Calculated properties

crystal & space group & system & method & remark & result & experimental value \\
\hline
ZnGeN2 & R3m & - & PET-OMAD-S+D3(BJ) (machine-learned potential) & without LO-TO splitting & ω_max(Γ) 779 cm⁻¹ & ZnGeN2 (Pna21): highest zone-centre phonon 785.9 cm⁻¹ (single crystal, polarized micro-Raman) \\
LaY5O9 & Cm & +0.8% biaxial strain in the (001) plane & LDA & doubtful & directionally averaged hole effective mass (harmonic mean) 4.146 m_e & - \\
ordered Na0.75Li0.25S & P-6m2, #187 & -3% strain applied along the [0001] axis & GGA-PBEsol & - & average transverse strain 0.500 % & - \\
ordered Si0.5Ge0.5 & Imm2, #44 & under biaxial strain of -0.5% in the (001) plane & GFN1-xTB (tight binding) & - & strain energy E_s 0.458 meV per atom; half-trace of the in-plane stress tensor (compression negative) -0.602 GPa & - \\
Co3Rh & R-3m, #166 & - & PW91 & - & net spin moment 1.4 μB/atom & - \\
YInF6 & P4/mmm, #123 & under biaxial strain of -0.75% in the (110) plane & GGA-PBEsol & - & strain energy E_s 0.899 meV per atom; half-trace of the in-plane stress tensor (compression negative) -1.014 GPa & - \\
ordered K0.5Li0.5Br0.5I0.5 & R3m, #160 & under 1.5 GPa & GGA-PBE & - & V/N 30 Å³/atom & - \\
Li2HfMoO6 & C2, #5 & - & GGA-PBE & - & lowest zone-center optical phonon frequency (negative if imaginary) 76.39 cm⁻¹ & - \\